Ga2Se2Te (I41md), -4.5% biaxial strain in the (110) plane by DFT (PBEsol) (remark: without LO-TO splitting) => highest optical phonon frequency at Γ 296 cm^-1
GaP (Pa-3) by GFN1-xTB (tight binding) => average volume per atom 21.0 Å^3/atom; vs measured: GaP (F-43m): volume = 20.24 Å³/atom (diffraction)